DFT results

Calculations on the (110) surface of LiMgPdHg (F-43m) (6.9 Å film) with PBEsol yield an average DOS within approximately ±0.2 eV of the Fermi level of 0.503 states/eV per atom.
With SevenNet-0+D3(BJ) (machine-learned potential), we obtain for neutral V_As (site 2 of 5) in In6PAs5 (Cm) (36-atom cell, chemical potentials of the pure elements) a defect formation enthalpy ΔH_f of 1.35 eV.
With PBE, we obtain for SrFe2As2 (Sr-122) (I4/mmm) (remark: doubtful) a volume per atom of 18.4 Å³ per atom. In experiments on SrFe2As2 (I4/mmm), the volume is 19.04 Å³/atom (diffraction).
Calculations on RbNa3 (Fm-3m) with rSCAN yield an average DOS within approximately ±0.4 eV of the Fermi level of 0.555 states/eV per atom.
With PBEsol, we obtain for Mn2STe (R3m) an average DOS within approximately ±0.2 eV of the Fermi level of 0.501 states/eV per atom, an average electron speed at the Fermi level of 1.713 10⁵ m/s, a spin polarisation near the Fermi level of -49.42 % and a largest single-site spin moment (m_max) of 4.680 μB.
Calculations on an isolated sheet of Hf2SSe2Te with r2SCAN+rVV10 yield an IP of 5.29 eV.
With AM05, we obtain for a (11-20)-oriented In2Ga2AlAs5 surface (R3m) (slab thickness = 4.1 Å) (remark: doubtful: it includes the strain energy of another functional's geometry) a surface energy γ of 0.46 J m-2.
With rev-vdW-DF2, we obtain for a neutral Cu interstitial in TaMoSe3Te (P3m1) (24-atom cell, from the pure elements) a defect formation enthalpy ΔH_f of 0.66 eV.
Calculations on Li4Mn3FeAs4O16 (Pm) with PBE (remark: not the ground state) yield a largest single-site spin moment (m_max) of 4.129 μB and a mixing enthalpy with respect to Pnma LiMnAsO4 and Pnma LiFeAsO4 of 1.283 meV/atom.
Calculations on neutral V_O in ferroelectric lithium tantalate (R3c) (40-atom cell, chemical potentials of the pure elements) with MACE-MPA-0 (machine-learned potential) yield a defect formation enthalpy ΔH_f of 6.30 eV.
Calculations on rutile vanadium dioxide (P42/mnm) with WC yield an average DOS within approximately ±0.2 eV of the Fermi level of 0.829 states/eV per atom.
With r2SCAN, we obtain for the (001) surface of Zr (Fm-3m) (6.8 Å film) a work function φ of 3.78 eV. Experimentally, Zr (P63/mmc) has a work function of 4.21 eV (polycrystal, thermionic).
With LDA, we obtain for the (110) surface of Pd (Fm-3m) (5.5 Å film) a work function φ of 5.29 eV. In experiments on it, the work function is 5.2 eV (single crystal, (110) face, photoemission).
Calculations on a (100)-oriented t-hafnium dioxide surface (slab thickness = 7.2 Å) with r2SCAN (remark: doubtful: it includes the strain energy of another functional's geometry) yield a surface energy γ of 1.26 J m-2.
Calculations on a film with its surfaces parallel to the (001) planes of Rb2CaH4 (around 15 angstroms thick, outermost hydrogen swapped out for chlorine) with PBEsol yield a CBM depth below vacuum of 1.75 eV.
With PET-MAD-S 1.6 (machine-learned potential), we obtain for Mo3AlC2 (P63/mmc) a C44 of 116.8 GPa and a Poisson's ratio (Hill) of 0.308.